Measurements on Cu2GeSe3 (Cc) find a volume of 21.48 Å³/atom (293 K, diffraction). copper germanium selenide in Cc, no. 9 was studied in PET-OMat-S (machine-learned potential), where its cell volume per atom equals 22.3 Å³/atom.
Experiment gives unstrained SiC (3-layer polytype, F-43m) a highest zone-centre phonon of 795 cm⁻¹ (Raman). silicon carbide in P63/mmc, no. 194 (+2% uniaxial deformation along [11-20], cell otherwise fixed) was studied in PBE (remark: without LO-TO splitting), where its highest phonon wavenumber at q = 0 (without LO–TO splitting) equals 757 1/cm.